Within LDA, TlAg2BaSe4 in I-42m, tetragonal is found to have a cell volume per atom of 25.8 Å³/atom.

When C8H9N3O2S2 (P-1) is measured, the volume is 10.53 Å³/atom (293 K, diffraction). Within HSE06+D3(BJ), C8H9N3O2S2 in P-1, triclinic is found to have a cell volume per atom of 10.1 Å³/atom.

Within r2SCAN, Cr3Sn in Pm-3n is found to have a cell volume per atom of 13.5 Å³/atom.

Experiment gives TaLi3O4 (C2/c) a volume of 9.43 Å³/atom (293 K, diffraction). Within PBEsol, TaLi3O4 in I-43m, cubic is found to have a cell volume per atom of 9.2 Å³/atom.

Within GFN1-xTB (tight binding), AgCu6 in R-3m is found to have a cell volume per atom of 14.8 Å³/atom.

CuCd5 in Cmmm, orthorhombic (pressure: 8 GPa) was studied in r2SCAN, where its cell volume per atom equals 17.8 Å³/atom.

In4Al3Sb7 in R3m (R3m order with 43% unlike pairs) was studied in PBEsol, where its cell volume per atom equals 32.3 Å³/atom.

Within MACE-MPA-0 (machine-learned potential), GaAl2In3N5As in Cm, monoclinic is found to have a cell volume per atom of 15.0 Å³/atom.

Pt2AsN3 in P21 was studied in r2SCAN, where its cell volume per atom equals 12.7 Å³/atom.

Within PBEsol, Fe2Pd3Ni in C2/m is found to have a cell volume per atom of 13.1 Å³/atom.

Within r2SCAN, NiCo2SiO4 in Fmm2, orthorhombic is found to have a cell volume per atom of 10.9 Å³/atom.

Zn3Cd4MgTe8 in P3m1, trigonal was studied in HSE06, where its cell volume per atom equals 32.7 Å³/atom.